In2VPO8 in Amm2 / PBEsol / calculated band gap: 2.79 eV
barium copper gallium phosphide (BaCuGaP2) in I-4m2 / PET-OMat-S (machine-learned potential) / volume: 20.8 Å³ per atom
Co2PtNiAl4 intermetallic in P4/mmm / revTPSS (remark: doubtful: it includes the strain energy of another functional's geometry) / formation energy: -0.69 eV per atom
Ti3Se4Te2 in P-3m1 / LAK / density of states within about 0.2 eV of the Fermi level: 0.304 states/eV per atom
t-tellurium / rSCAN / volume: 35.8 Å³ per atom; vs measured: volume 33.94 Å³/atom (diffraction)
CuPt-ordered InGaSb2, (0001)-plane biaxial strain: +2% / LDA / volume: 31.7 Å³ per atom
SbBN2 in P-6m2, on the lattice of AlBN2 / rev-vdW-DF2 (remark: doubtful) / mean Fermi velocity: 3.241 10⁵ m/s
indium aluminum oxide (InAlO3), sheet, at the lattice parameters of GaAlO3 / PBEsol+SOC / electron effective mass: 0.55 electron masses
D023 hafnium trialuminide / PBE / density of states within about 0.2 eV of the Fermi level: 0.280 states/eV per atom
praseodymium cobalt boride (PrCoB4) in Pbam / PBE / formation energy: -0.41 eV per atom
SnSi4Ge5 in I-4, +0.5% strain applied along the [001] axis / r2SCAN / electron effective mass: 0.26 electron masses
B2 TiRu / SevenNet-0 (machine-learned potential) / volume: 14.7 Å³ per atom; vs measured: volume 14.47 Å³/atom (diffraction)
Ta6RhPt intermetallic in P4/mmm, at the lattice parameters of W6RhPt / PBE / density of states within about 0.2 eV of the Fermi level: 0.953 states/eV per atom
NaO in Immm / r2SCAN+D3(BJ) / volume: 12.8 Å³ per atom; vs measured: NaO (P-62m): volume 12.40 Å³/atom (diffraction)
Al2NP in R3m / PBEsol / bulk modulus: 111 GPa
indium aluminum arsenide (InAlAs2) in R3m, P = 8 GPa / LDA / volume: 22.4 Å³ per atom